PET-OMAD-S (machine-learned potential) gives Ta2Hf5 (I4/mmm) (remark: without LO-TO splitting) a highest Γ-point phonon frequency of 152 1/cm.
HSE06 hybrid DFT predicts that Al3NPAs (Imm2) (under an applied pressure of 7.5 GPa) has a calculated energy band gap of 1.37 eV.
rev-vdW-DF2 gives molybdenum mononitride (P6_3/mmc) (+0.5% [0001] uniaxial strain) a volume per atom of 10.0 Å3/atom. Measurements on unstrained MoN (P63mc) find a volume of 10.01 Å³/atom (diffraction).
DFT (PBEsol) gives Ru3InSiGe (I4/mmm) a volume per atom of 14.0 Å3/atom.
DFT (PBEsol) gives Zn7S2Se2Te3 (R3m) (remark: without LO-TO splitting) a highest Γ-point phonon frequency of 317 1/cm.
r2SCAN meta-GGA gives Rb3TlCl4 (I4/mmm) (-1.5% (100) biaxial strain) a volume per atom of 34.4 Å3/atom.
MS2 predicts that HfPtCu2 (P4/mmm) has a DOS near EF (about ±0.2 eV) of 0.910 states/eV per atom and a mean magnitude of the group velocity on the Fermi surface of 3.212 10⁵ m/s.
PET-OMAD-S (machine-learned potential) gives RbAlSi (P-6m2) an enthalpy of formation of 0.02 eV per atom.
r2SCAN meta-GGA gives In4BiSb3 (P-43m) a maximum zone-centre phonon frequency ω_max of the modelled cell of 169.6 1/cm and a mixing enthalpy with respect to F-43m InSb and F-43m InBi of 3.854 meV atom⁻¹.
HISS gives Hf3TiCN3 (Pmm2) (lattice fixed to that of Hf3ZrCN3) (remark: doubtful: the k-mesh, or the interpolation on it, may be too coarse) a DOS near EF (about ±0.2 eV) of 0.267 states/eV per atom.
r2SCAN meta-GGA gives CsTaTeO6 (P312) a mh* (harmonic average over directions) of 1.994 m_e.
HSE06 hybrid DFT gives Y2Ru2Zn (Immm) (+3.6% shear strain between [010] and [100]) a lowest optical phonon frequency at Γ (imaginary shown as negative) of 110.1 1/cm.
DFT (PBEsol) predicts that GaAl2BN4 (Pm) has a static k value of 12.0.
r2SCAN meta-GGA gives Na2CdSnS4 (I-4) ([110]–[001] shear strain: +2.25%) a lowest optical phonon frequency at Γ (imaginary shown as negative) of 73.05 1/cm, a direction-averaged optical dielectric constant of 4.152 and an orientationally averaged refractive index in the long-wavelength limit of 2.038.
MACE-MPA-0 (machine-learned potential) gives RbBiSTe (R3m) an enthalpy of formation of -0.70 eV per atom.
DFT (PBEsol) gives CaCdPH (R-3m) (lattice fixed to that of CaZnPH) (remark: without LO-TO splitting) a highest Γ-point phonon frequency of 1250 1/cm.